Calculated properties

With r2SCAN, we obtain for YHf2Co2 in I4/mmm a cell volume per atom of 19.0 Å³ per atom.

With r2SCAN, we obtain for In2Au3MgY3 in Amm2 a cell volume per atom of 22.7 Å³ per atom.

With r2SCAN, we obtain for AuNiSr2N in P4/mmm a cell volume per atom of 20.8 Å³ per atom.

With r2SCAN, we obtain for V5B6 in Cmmm a cell volume per atom of 8.6 Å³ per atom.

Calculations on Co6ScGe4 in P-6m2 with r2SCAN yield a cell volume per atom of 12.9 Å³ per atom.

Calculations on CsLaSn2Br8 in P-1 with r2SCAN+rVV10 yield a cell volume per atom of 37.6 Å³ per atom.

Calculations on AlZn3Ca2 in Cm with r2SCAN yield a cell volume per atom of 21.1 Å³ per atom.

Calculations on Fr3LaSb2O6 in P-3m1 with r2SCAN yield a cell volume per atom of 24.5 Å³ per atom.

With r2SCAN, we obtain for CoPdSn4 in P4/mmm a cell volume per atom of 20.9 Å³ per atom.

Calculations on Zn2TiMg in P4/mmm with r2SCAN yield a cell volume per atom of 16.1 Å³ per atom.

Calculations on Cu8Ag in Immm with r2SCAN yield a cell volume per atom of 12.1 Å³ per atom.

Calculations on Zn4Mn in C2/m with r2SCAN yield a cell volume per atom of 14.1 Å³ per atom.

Calculations on HfAgZn4 in P4/mmm with r2SCAN yield a cell volume per atom of 15.7 Å³ per atom.

With r2SCAN, we obtain for CaLa3Ru in Pm-3m a cell volume per atom of 36.2 Å³ per atom.

Calculations on AlPdNiZr in P6_3mc with r2SCAN yield a cell volume per atom of 15.8 Å³ per atom.

With r2SCAN, we obtain for Pt7HfSi2 in I4/mmm a cell volume per atom of 15.7 Å³ per atom.

Calculations on Pt9Cr2Hf in P4/mmm with r2SCAN yield a cell volume per atom of 15.3 Å³ per atom.

With r2SCAN, we obtain for AuRh2Mg3 in P4/mmm a cell volume per atom of 15.5 Å³ per atom.

In experiments on Cr4Rb2O13 (P21/c), the volume is 16.96 Å³/atom (diffraction). With r2SCAN, we obtain for Cr4Rb2O13 in P2_1/c a cell volume per atom of 16.9 Å³ per atom.

Calculations on Ca2AlSn in P21/m with r2SCAN yield a cell volume per atom of 29.4 Å³ per atom.

Calculations on Au2EuBaAs2 in P-3m1 with r2SCAN+rVV10 yield a cell volume per atom of 25.0 Å³ per atom.

Calculations on Mn4WV in F-43m with r2SCAN yield a cell volume per atom of 12.7 Å³ per atom.

Calculations on NbTiGe2As2 in P4mm with r2SCAN yield a cell volume per atom of 16.8 Å³ per atom.

With r2SCAN, we obtain for CaPdF5 in Immm a cell volume per atom of 15.6 Å³ per atom.